Calculated properties

r2SCANh gives alpha-niobium dioxide (I4_1/a, #88) an atomic volume of 11.7 Å³/atom. Measurements on it find a volume of 11.71 Å³/atom (diffraction). DFT-r2SCAN predicts that Hf3InC (Pm-3m, #221) has an atomic volume of 18.2 Å³/atom. DFT-r2SCAN predicts that Na2BeSiO4 (P2_1/c, #14) has an atomic volume of 10.7 Å³/atom. Experiment gives Na2BeSiO4 (Pca21) a volume of 10.51 Å³/atom (diffraction). DFT-r2SCAN predicts that Zr5Pt3 (P6_3/mcm, #193) has an atomic volume of 19.9 Å³/atom. DFT-PBEsol predicts that Zr4Zn2O (C2/m, #12) has an atomic volume of 17.1 Å³/atom. r2SCAN+rVV10 gives Rb2HfS3 (Pnma, #62) an atomic volume of 30.1 Å³/atom. DFT-r2SCAN gives bismuth oxyfluoride (BiOF) (Pbcm, #57) an atomic volume of 14.7 Å³/atom. Experimentally, BiOF (P4/nmm) has a volume of 14.57 Å³/atom (diffraction). DFT-r2SCAN gives orthorhombic rubidium calcium fluoride an atomic volume of 17.5 Å³/atom. When RbCaF3 (Pm-3m) is measured, the volume is 17.56 Å³/atom (diffraction). r2SCAN+rVV10 gives HoFe2Ge2 (I4/mmm) an atomic volume of 16.3 Å³/atom. DFT-r2SCAN gives CaZnSi3O8 (P-1, #2) an atomic volume of 13.0 Å³/atom. In experiments on it, the volume is 12.99 Å³/atom (293 K, diffraction). DFT (LDA) predicts that Hf2SnN MAX phase has an atomic volume of 15.9 Å³/atom. DFT-r2SCAN gives type-I clathrate Na4Si23 an atomic volume of 19.6 Å³/atom. In experiments on it, the volume is 19.64 Å³/atom (diffraction). DFT-r2SCAN predicts that Ni4Ga3Ge (R3, #146) has an atomic volume of 12.3 Å³/atom. DFT-r2SCAN predicts that Y6Ir2O (P2_1/c, #14) has an atomic volume of 23.6 Å³/atom. r2SCANh gives rhombohedral dysprosium oxyfluoride an atomic volume of 12.9 Å³/atom. vdW-DF-cx gives SrSn2P2 (R-3m, #166) an atomic volume of 25.6 Å³/atom.